DFT results

Ti2CuAg3 (P-6m2) (-0.75% biaxial strain in the (11-20) plane) was studied in vdW-DF-cx, where its calculated energy gap equals 0.0 eV.
Within SevenNet-0 (machine-learned potential), LaRu2AsP (I4mm) (remark: without LO-TO splitting) is found to have an ω<sub>max</sub>(Γ) of 357 cm-1.
InGa4AsBi4 (R3m) (on the lattice of InGa4AsSb4) was studied in DFT (PBEsol), where its electronic density of states near the Fermi level (within about 0.2 eV) equals 0.129 states/eV per atom.
Within HSE06+D3, trigonal Bi<sub>4</sub>Sb<sub>2</sub>S<sub>3</sub> (#164) ((0001) plane strained biaxially by +2.25%, remaining dimensions unchanged) is found to have a lowest Γ-point phonon frequency excluding acoustic modes (imaginary reported as negative) of -83.53 cm-1.
Within DFT (PBEsol), diamond cubic silicon is found to have an atomic volume of 20 Å^3/atom. Experimentally, Si (Fd-3m) has a volume of 20.02 Å³/atom (diffraction).
Within DFT (r2SCAN), tetragonal BaNiSn<sub>3</sub> (#107) (+1% equibiaxial strain in (001)) is found to have a lattice parameter a of 4.878 Å, a cell parameter along the c axis of 10.90 Å, a ρ of 7.067 g/cc, a mean nearest-neighbour distance of 2.778 Å, a shortest Ni–X distance (X in the first shell) of 2.551 Å and a longest Ni bond length in the first coordination shell of 2.624 Å. In experiments on unstrained BaNiSn3 (I4mm), a = 4.82 Å (single crystal, single-crystal X-ray diffraction).
Within DFT (PBEsol), monoclinic Si<sub>5</sub>GeS<sub>12</sub> (#5) is found to have a formation enthalpy of -0.6 eV/atom.
Within WC, cubic InNiSn (#216) is found to have a formation enthalpy of -0.2 eV/atom.